Computed values

With PBE, we obtain for antifluorite K2S a lattice constant a of 7.458 Å. In the lab, K2S (Fm-3m) shows a = 7.39 Å (fluorite, X-ray diffraction). With r2SCAN, we obtain for rocksalt NaF [Fm-3m, #225] a longitudinal speed of sound of 5.99 km/s, a transverse speed of sound of 3.54 km/s and a Debye temperature of 507 K. As measured, it has a longitudinal speed of sound of 5.663 km/s (NaCl structure, polycrystal, derived from elastic constants and density, VRH average), a transverse speed of sound of 3.323 km/s (NaCl structure, polycrystal, derived from elastic constants and density, VRH average) and a Debye temperature of 492 K (from elastic constants at 4.2 K). Calculations on AlB2-type TiB2 with r²SCAN+rVV10 yield a volume of 8.5 Å³/atom. Experimentally, it has a volume of 8.55 Å³/atom (diffraction). With PBEsol, we obtain for NaCl-type LiH a computed band gap of 2.73 eV. Calculations on pyrite-type RhSe2 [Pa-3] with r²SCAN+D4 yield a lattice constant a of 6.026 Å. In the lab, it shows a = 5.982 Å (diffraction). Calculations on Magnéli phase Ti4O7 with MACE-MPA-0 (a learned potential that was trained on PBE), at its own relaxed structure and not DFT's yield an energy of formation of -2.91 eV/atom. Measurements on it find a formation enthalpy of -3404.5 kJ/mol (single crystal, 298.15 K, 3rd law equilibria). With PBE+D3, we obtain for cohenite (Fe3C) a volume of 9.2 Å³/atom. In experiments on Fe3C (Pnma), the volume is 9.68 Å³/atom (160 K, diffraction). With PBEsol, we obtain for red bronze KMo3O9 [C2/m] an energy of formation of -2.05 eV/atom. Calculations on NaCl-type SnTe with SCAN yield an energy of formation of -0.20 eV/atom. Measurements on it find a formation enthalpy of -60.7 kJ/mol (298 K). Calculations on Li2EuGeS4 [I-42m] with HSEsol yield a computed band gap of 2.00 eV. Experiment gives Li2EuGeS4 (I-42m) a band gap of 2.54 eV. Calculations on cubic Na2MoO4 with optB88-vdW yield a lattice constant a of 9.110 Å. In experiments on Na2MoO4 (Fd-3m), a = 9.109 Å (298 K, time-of-flight neutron powder diffraction). Calculations on Na2ZnSn2S6 [Fdd2] with vdW-DF3-opt2 yield a computed least direct gap of 1.60 eV. Experiment gives it a band gap of 2.71 eV (orthorhombic). Calculations on PrFe4P12 [Im-3] with r2SCAN yield a volume of 13.9 Å³/atom. Experimentally, it has a volume of 14.03 Å³/atom (diffraction). With r²SCAN0, we obtain for ThS [Fm-3m] a volume of 23.2 Å³/atom. In the lab, it shows a volume of 22.80 Å³/atom (diffraction). Calculations on CsDyZnTe3 [Cmcm] with r²SCAN+rVV10 yield a lattice constant a of 4.376 Å, a lattice constant b of 16.740 Å and a lattice constant c of 11.604 Å. Measurements on CsDyZnTe3 (Cmcm) find a = 4.384, b = 16.709, c = 11.619 Å (153 K, diffraction, on the paper's own axes). Calculations on orthorhombic Rb3Ti3O(PO4)3(P2O7) [Pca21, #29] with optB88-vdW yield a computed band gap of 2.66 eV. In the lab, Rb3Ti3O(PO4)3(P2O7) (Pca21) shows a band gap of 3.54 eV (orthorhombic, UV-Vis diffuse reflectance). Calculations on AlB2-type CrB2 [P6/mmm, #191] with vdW-DF-cx (remark: in its own antiferromagnetic order) yield a net moment of 0.00 μB/atom. With G0W0@r²SCAN, plus r²SCAN's shift by spin-orbit coupling, we obtain for tetragonal Zn3P2 (on the r2SCAN structure) a computed least direct gap of 1.20 eV. In the lab, it shows a band gap of 1.5 eV. With revPBE, we obtain for tetragonal spinel ZnMn2O4 an energy of formation of -1.52 eV/atom. Experiment gives it a formation enthalpy of -1337 kJ/mol (hetaerolite, 298.15 K). With r²SCANh, we obtain for ThSi2-type BaGe2 [I41/amd, #141] an energy of formation of -0.57 eV/atom. With PBE+U, we obtain for CrC6O6 [Pnma] a volume of 19.8 Å³/atom. When it is measured, the volume is 14.88 Å³/atom (11 K, diffraction). Calculations on Bi2ZnB2O7 [Pba2] with r²SCAN0 yield a computed band gap of 4.73 eV. When Bi2ZnB2O7 (phase not stated) is measured, the band gap is 3.03 eV. With r²SCAN+rVV10, we obtain for monoclinic CePO4 [P21/c, #14] a net moment of 0.17 μB/atom. With vdW-DF3-opt2, we obtain for Nd3Ni13B2 [P6/mmm] (remark: 4f moments left out) a spin moment of Ni of 0.24 μB. With r²SCAN+D3, we obtain for MgO a static permittivity of 9.3. Experiment gives it a static permittivity of 9.8 (periclase). With r²SCAN+D3, we obtain for tetragonal LiYF4 [I41/a, #88] an isotropic shear modulus of 33.4 GPa, an isotropic Young's modulus of 89.3 GPa, an isotropic Poisson's ratio of 0.334, an elastic constant C11 of 129 GPa, an elastic constant C12 of 59.5 GPa and an elastic constant C13 of 67.0 GPa. When it is measured, the shear modulus is 35 GPa (Voigt average of ultrasonic elastic constants), the Young's modulus is 92 GPa (Voigt average of ultrasonic elastic constants), the Poisson's ratio is 0.33 (laser rod material), the C11 is 121 GPa (tetragonal, single crystal, 298 K), the C12 is 60.9 GPa (ultrasonic) and the C13 is 52.6 GPa (ultrasonic). With optB88-vdW, we obtain for monoclinic KSb5S8 [Pc, #7] a volume of 26.4 Å³/atom. With PBEsol, at 300 K with vibrations, on the crystal relaxed again in that, we obtain for sylvanite AgAuTe4 a volume of 27.2 Å³/atom. When it is measured, the volume is 27.81 Å³/atom (diffraction). With QSGW, we obtain for demicheleite-(Cl) (BiSCl) (on the r2SCAN+rVV10 structure) a computed least direct gap of 3.30 eV. When it is measured, the band gap is 1.89 eV (SbSI type). Calculations on hexagonal In2BP3O12 [P63/m, #176] with revPBE+D3 yield a volume of 12.7 Å³/atom. As measured, In2BP3O12 (P63/m) has a volume of 12.42 Å³/atom (293 K, diffraction). Calculations on tetragonal Cd12Ge17B8O58 [P-4, #81] with r2SCAN yield a lattice constant a of 14.982 Å and a lattice constant c of 4.715 Å. Experiment gives Cd12Ge17B8O58 (P-4) a = 14.928, c = 4.697 Å (293 K, diffraction). Calculations on Ti2AlC MAX phase [P63/mmc] with r²SCAN+rVV10 yield a lattice constant a of 3.050 Å and a lattice constant c of 13.691 Å. Experiment gives it a = 3.04, c = 13.6 Å (MAX phase).